First-principles data

orthorhombic VW2B4 (vanadium tungsten boride) (Immm, No. 71)
functional: r2SCAN
maximum atomic magnetic moment μ_max: 0.47 Bohr magnetons
saturation magnetization: 0.00 T
abs(P(E_F)): 0.00 %
magnetic energy difference ΔE = E_other − E_FM (lowest-energy other order): -11 meV per magnetic atom

monoclinic Ca5Mn4FeO10 (calcium manganese iron oxide) (C2/m, No. 12)
functional: r2SCAN+U
maximum atomic magnetic moment μ_max: 4.31 Bohr magnetons
saturation magnetization: 0.00 T
magnetic energy difference ΔE = E_other − E_FM (lowest-energy other order): -7 meV per magnetic atom

orthorhombic AlIrO4 (aluminum iridium oxide) (Cmmm, No. 65)
functional: r2SCAN
maximum atomic magnetic moment μ_max: 0.67 Bohr magnetons
saturation magnetization: 0.00 T
abs(P(E_F)): 0.00 %
magnetic energy difference ΔE = E_other − E_FM (lowest-energy other order): -84 meV per magnetic atom

KZr2Se3S (Cmcm)
functional: r2SCAN+rVV10
maximum atomic magnetic moment μ_max: 0.13 Bohr magnetons
saturation magnetization: 0.03 T
abs(P(E_F)): 57 %
magnetic energy difference ΔE = E_other − E_FM (lowest-energy other order): 10 meV per magnetic atom

Mn2FeCo3Si2 (Pn-3m)
functional: r2SCAN
maximum atomic magnetic moment μ_max: 2.91 Bohr magnetons
saturation magnetization: 1.21 T
abs(P(E_F)): 100 %
magnetic energy difference ΔE = E_other − E_FM (lowest-energy other order): 80 meV per magnetic atom

rhombohedral TiVO3 (titanium vanadium oxide) (R3c, No. 161)
functional: HSE06
maximum atomic magnetic moment μ_max: 2.00 Bohr magnetons
saturation magnetization: 0.00 T
magnetic energy difference ΔE = E_other − E_FM (lowest-energy other order): -64 meV per magnetic atom

C38-type manganese aluminum germanide
functional: r2SCAN
maximum atomic magnetic moment μ_max: 2.56 Bohr magnetons
saturation magnetization: 0.62 T
abs(P(E_F)): 46 %
magnetic energy difference ΔE = E_other − E_FM (lowest-energy other order): 25 meV per magnetic atom
observed: ordered moment = 1.4 μB (powder, for Mn, neutron diffraction), saturation magnetisation = 0.36 T

orthorhombic Ba4ZnO (barium zinc oxide) (Cmcm, No. 63)
functional: r2SCAN
maximum atomic magnetic moment μ_max: 0.25 Bohr magnetons
saturation magnetization: 0.00 T
abs(P(E_F)): 0.00 %